MgCaAsBr (Pmm2, orthorhombic)
functional: PBE
lattice constant a: 4.586 Å
lattice constant b: 4.758 Å
lattice constant c: 6.141 Å

ordered Ta2Se0.5S0.5, Br on the S site (BrS) in a sheet, site fraction 1/4
functional: PBE
lattice constant a: 3.349 Å
height between the outermost atoms: 8.392 Å
mean distance from the doped site to its 5 nearest neighbours: 3.205 Å
change in area per atom: -0.746 %

GaCCl (P-3m1, trigonal)
functional: rev-vdW-DF2
lattice constant a: 3.317 Å
lattice constant c: 9.753 Å

Ir2BaP2 (I4/mmm, tetragonal)
functional: PBEsol
lattice constant a: 3.940 Å
lattice constant c: 12.51 Å
density: 9.978 g/cm³
mean distance to the nearest neighbour: 2.552 Å
shortest distance between two atoms: 2.356 Å
expt.: a = 3.946, c = 12.572 Å (diffraction)

ZnK4P2 (R-3m, rhombohedral), Ag on the Zn site (AgZn), (0001) biaxial strain ε∥ = +3% (ordered-cell indexing), 1 of 4 sublattice sites
functional: PBEsol
lattice constant a: 5.745 Å
lattice constant c: 25.89 Å
mean distance from the doped site to its 2 nearest neighbours: 2.333 Å
change in volume per atom: 0.900 %

ZrSiC2 (P3m1, trigonal), Bi on the Si site (BiSi) (site 3 of 3), site fraction 1/9
functional: PBE
lattice constant a: 3.375 Å
lattice constant c: 16.88 Å
mean distance from the doped site to its 4 nearest neighbours: 2.321 Å
change in volume per atom: 3.180 %

InScYN3 (C2/m, monoclinic), Ge on the In site (GeIn), with 25% germanium
functional: r2SCAN
lattice constant a: 11.18 Å
lattice constant b: 3.357 Å
lattice constant c: 9.062 Å
mean distance from the doped site to its 6 nearest neighbours: 2.289 Å
change in volume per atom: -0.604 %

Ni4AgCuIn2 (Pm)
functional: PBEsol
lattice constant a: 5.320 Å
lattice constant b: 4.306 Å
lattice constant c: 5.382 Å
density: 9.793 g/cm³
mean distance to the nearest neighbour: 2.555 Å
mean distance from Ni to its 12 nearest neighbours: 2.662 Å